Calculations on BaPtPdIn2 [P4/nmm] with r2SCAN+SOC yield a computed bandgap energy of 0.00 eV.
Calculations on MoZn3 [Pm-3m] with vdW-DF-cx yield a computed bandgap energy of 0.00 eV.
With vdW-DF3-opt1, we obtain for the (110) surface of MgHf2In3 [P4/mmm] (4.4 Å film) a computed bandgap energy of 0.00 eV.
Calculations on a (11-20)-oriented surface of GeSi5C2 [P3m1] (film thickness 6.7 Å) with DFT (r2SCAN) yield a computed bandgap energy of 0.19 eV.
Calculations on the (10-10) surface of YCuPb [P63mc] (15.8 Å film) with r2SCAN+rVV10 yield a computed bandgap energy of 0.00 eV.
Calculations on ZrSnSe4 [P2/c] with HSEsol yield a computed bandgap energy of 0.89 eV.
Calculations on the (110) surface of Hf4ZrC2N3 [I4mm] (4.6 Å film) with hybrid DFT (HSE06) yield a computed bandgap energy of 0.00 eV.
With HISS, we obtain for MgZnScAs2 [P3m1] a computed bandgap energy of 0.00 eV.
With hybrid DFT (HSE06), we obtain for LiRaAgAs2 [F222] a computed bandgap energy of 0.00 eV.
With DFT-LDA, we obtain for YHfIr2 [P4/mmm] a computed bandgap energy of 0.00 eV.
With r2SCAN+SOC, we obtain for a (101)-oriented surface of MgZr2Ir3 [P4/mmm] (film thickness 12.4 Å) a computed bandgap energy of 0.00 eV.
With hybrid DFT (HSE06), we obtain for a slab cut parallel to the (110) plane of Sc2RuIr (t ≈ 9 Å, outermost Ir atoms replaced with Co) a computed bandgap energy of 0.00 eV.
With hybrid DFT (HSE06), we obtain for a (010)-oriented surface of PtSbSe [Pmn21] (film thickness 10.3 Å) a computed bandgap energy of 0.00 eV.
Calculations on a (100)-oriented surface of HfCu4Zn4 [I4/mmm] (film thickness 16.8 Å) with DFT (r2SCAN) yield a computed bandgap energy of 0.00 eV.
Calculations on Ti2TaCrN3 [C2/m] with hybrid DFT (HSE06) yield a computed bandgap energy of 0.00 eV.
Calculations on a (110)-oriented surface of MoGaO4 [I41md] (film thickness 6.9 Å) with hybrid DFT (HSE06) yield a computed bandgap energy of 1.13 eV.
With r2SCAN+SOC, we obtain for full-Heusler ScPd2Sn a computed bandgap energy of 0.00 eV. When ScPd2Sn (Fm-3m) is measured, the band gap is 0 eV (a metal, no gap).
With PBEsol+U+SOC, we obtain for a (100)-oriented surface of plutonium oxychloride (PuOCl) [P4/nmm] (film thickness 9.8 Å) (remark: doubtful: differences from other cells or methods may come from unequal k-meshes, smearings or other settings) a computed bandgap energy of 2.40 eV.
With DFT (PBEsol), we obtain for a (100)-oriented surface of HfFe4Ge2 [P42/mnm] (film thickness 6.9 Å) a computed bandgap energy of 0.00 eV.
Calculations on a (010)-oriented surface of CdHgS2 [Pmc21] (film thickness 14.3 Å) with r2SCAN+rVV10 yield a computed bandgap energy of 1.07 eV.
With DFT (PBEsol), we obtain for a (100)-oriented surface of Co3Ag2Al [C2/m] (film thickness 4.1 Å) a computed bandgap energy of 0.00 eV.
Calculations on a (100)-oriented surface of InGaTe3 [C2] (film thickness 12.8 Å) with HISS+SOC yield a computed bandgap energy of 0.90 eV.
Calculations on a (010)-oriented surface of imiterite Ag2HgS2 (film thickness 7.9 Å) with r2SCAN+SOC yield a computed bandgap energy of 1.12 eV.
Calculations on AgAu5Ge2 [Amm2] with r2SCAN-L yield a computed bandgap energy of 0.00 eV.
With HSE06@PBE, we obtain for Ge2SnSiO8 [P-1] a computed bandgap energy of 3.78 eV.
Calculations on the (001) surface of Rh4Ni [Immm] (19.7 Å film) with WC yield a computed bandgap energy of 0.00 eV.
Calculations on Fe4Co3Ni [Pmmm] with DFT (PBEsol) yield a computed bandgap energy of 0.00 eV.
With r2SCAN+D3(BJ)-ATM, we obtain for a (110)-oriented surface of HfTiNbPd [P4mm] (film thickness 6.9 Å) a computed bandgap energy of 0.00 eV.
Calculations on a (11-20)-oriented surface of ScIn3GaN5 [R3m] (film thickness 3.4 Å) with hybrid DFT (HSE06) yield a computed bandgap energy of 2.18 eV.
Calculations on a (10-10) film of Rh2In2Sn (about 8 Å thick (on the ordered crystal's own axes), with Ga for the outermost In) with hybrid DFT (HSE06) yield a computed bandgap energy of 0.00 eV.
With DFT (r2SCAN), we obtain for Cu3Ag3Sn2 [Pmm2] a computed bandgap energy of 0.00 eV.
Calculations on Au6InBi5 [R32] with r2SCAN+SOC yield a computed bandgap energy of 0.00 eV.